Simulation summary

| Compound | Space group | Theory | Calculated band gap [eV] | experiment |
|---|---|---|---|---|
| Hf₄TeSe₃H₄I₄ | R3m, No. 160 | evGW0@r2SCAN | 2.82 | - |
| HfCuGe₂ | P4/nmm, No. 129 | HSE06 | 0.00 | band gap 0 eV (a metal, no gap) |